Computed values

Sc4AsSe3 (Cmmm) (+3% biaxial strain in the (001) plane) was studied in HSE06, where its lowest Γ-point phonon frequency excluding acoustic modes (imaginary reported as negative) equals 77.30 1/cm.
In experiments on unstrained PtAl2 (Fm-3m), the volume is 17.20 Å³/atom (diffraction). Within TPSS, fluorite-type PtAl2 (-2.4% uniaxial strain along [111]) is found to have a cell volume per atom of 17.2 Å³ per atom.
Within r2SCAN, In3Ga3Sb2P4 (Cm) (-0.8% biaxial strain in the (001) plane) is found to have an elastic strain energy of 1.232 meV per atom and a half-trace of the in-plane stress tensor (compression negative) of -0.978 GPa.
BeZnGe2N4 (I-4) (at 1.5 GPa) was studied in PBEsol (remark: without LO-TO splitting), where its highest optical phonon frequency at Γ equals 753 1/cm.
Within PBEsol, GaBAsSb (Cc) is found to have a lowest Γ-point phonon frequency excluding acoustic modes (imaginary reported as negative) of 82.70 1/cm.
In experiments on BaO2 (I4/mmm), the refractive index is 1.85 (at 589 nm, greatest principal value). Within PBEsol, tetragonal BaO2 (I4/mmm) is found to have a lowest Γ-point phonon frequency excluding acoustic modes (imaginary reported as negative) of 161.3 1/cm, a one-third of the trace of the high-frequency dielectric tensor of 3.674 and a directionally averaged long-wavelength refractive index of 1.917.
Within LDA, ordered Cd0.8Zn0.2Te (I-4m2) is found to have a cell volume per atom of 31.9 Å³ per atom.
Within HISS, Mo2Pb3Sb (Fmm2) (remark: without LO-TO splitting) is found to have a highest optical phonon frequency at Γ of 219 1/cm.